Computed values

Br1 Cd1 Cl1 [No. 87] was studied in hybrid DFT (HSE06), where its theoretical E_gap equals 4.09 eV.
Cu1 Ir1 Sn1 Zr1 [No. 216] was studied in r2SCANh, where its theoretical E_gap equals 0.75 eV.
Al8 Mo3 [No. 12] was studied in DFT (r2SCAN), where its theoretical E_gap equals 0.00 eV.
Be1 Mg1 Se2 [No. 33] was studied in hybrid DFT (HSE06), where its theoretical E_gap equals 4.16 eV.
Within hybrid DFT (HSE06), Ba1 O5 Os1 [No. 75] is found to have a theoretical E_gap of 2.34 eV.
P2 Sr1 Zn2 [No. 164] was studied in hybrid DFT (HSE06), where its theoretical E_gap equals 1.47 eV. When P2 Sr1 Zn2 (P-3m1) is measured, the band gap is 1.7 eV (powder, diffuse reflectance).
Within DFT (r2SCAN), Ge1 Pt2 [No. 225] is found to have a theoretical E_gap of 0.00 eV.
Within hybrid DFT (HSE06), Na1 O4 Rb2 V1 [No. 11] is found to have a theoretical E_gap of 5.64 eV.
Ba1 F10 Sr3 Zn1 [No. 107] was studied in DFT (r2SCAN), where its theoretical E_gap equals 5.60 eV.
rock-salt rubidium hydride was studied in hybrid DFT (HSE06), where its theoretical E_gap equals 3.90 eV. In experiments on RbH (Fm-3m), the optical gap is 4.91 eV (at an unstated temperature, by optical transmission).
Within GW (G₀W₀@r2SCAN), As1 F5 K2 [No. 63] is found to have a theoretical E_gap of 8.96 eV.
Be1 Eu2 F2 Si1 [No. 160] was studied in hybrid DFT (HSE06), where its theoretical E_gap equals 0.00 eV.
Within DFT (r2SCAN), bcc gold (spin polarization neglected) is found to have a theoretical E_gap of 0.00 eV. Measurements on Au (Fm-3m) find a band gap of 0 eV (a metal, no gap).
CdSiP2 [I-42d] was studied in hybrid DFT (HSE06), where its theoretical E_gap equals 1.98 eV. Experimentally, it has a band gap of 2.2 eV (chalcopyrite, 0 K).
Within DFT (r2SCAN), GdIr2P [P6222] is found to have a theoretical E_gap of 0.00 eV.
Ba2 I1 O4 P1 [No. 14] was studied in BEEF-vdW, where its theoretical E_gap equals 4.45 eV.
Cl6 Mg1 Sn1 [No. 149] was studied in r2SCAN+rVV10, where its theoretical E_gap equals 3.35 eV.
Within DD-RSH-CAM with spin-orbit coupling, demicheleite-(Br) (bismuth sulfobromide) is found to have a theoretical E_gap of 2.34 eV. Measurements on BiSBr (Pnma) find a band gap of 1.88 eV (SbSI type).
P1 Pt1 Ra1 [No. 14] was studied in DFT (r2SCAN), where its theoretical E_gap equals 0.00 eV.
Within r2SCAN+rVV10, Sn2P2Se6 [Pc] is found to have a theoretical E_gap of 1.63 eV. Experiment gives it a band gap of 2.0 eV (77 K).
UO2(O2) (uranyl peroxide) [No. 139] was studied in hybrid DFT (HSE06), where its theoretical E_gap equals 1.80 eV.
Within hybrid DFT (HSE06), DyBO3 [P-1] (remark: 4f levels left out) is found to have a theoretical E_gap of 6.74 eV.
F2 Sr2 Te1 [No. 139] was studied in r2SCAN+rVV10, where its theoretical E_gap equals 2.81 eV.
Cd2 Ge1 I6 [No. 166] was studied in DD-r2SCANH with spin-orbit coupling, where its theoretical E_gap equals 3.04 eV.
F2 Hg3 S2 [No. 199] was studied in DFT (r2SCAN), where its theoretical E_gap equals 2.42 eV.
B2 La1 Rh3 [No. 12] was studied in DFT (r2SCAN), where its theoretical E_gap equals 0.00 eV. Experimentally, B2 La1 Rh3 (CaCu5 type, P6/mmm) has a band gap of 0 eV (a metal, no gap).
Within hybrid DFT (HSE06), Ta2O5 (tantala) [No. 141] is found to have a theoretical E_gap of 3.79 eV. As measured, Ta2O5 (Amm2) has a band gap of 4.0 eV (powder, diffuse reflectance).
ThCBr [C2/m] was studied in hybrid DFT (HSE06), where its theoretical E_gap equals 0.00 eV.
N2 Sc1 Ta1 [No. 194] was studied in DFT (r2SCAN), where its theoretical E_gap equals 0.00 eV.
Within hybrid DFT (HSE06), Al1 Cu1 Ge1 Se4 [No. 82] is found to have a theoretical E_gap of 2.05 eV. When Al1 Cu1 Ge1 Se4 (tetragonal) is measured, the band gap is 2.25 eV.
Within DFT (r2SCAN), Bi3 Na2 Te6 [No. 166] is found to have a theoretical E_gap of 0.00 eV.
Ba2Pt [Cmcm] was studied in DFT (PBE), where its theoretical E_gap equals 0.00 eV.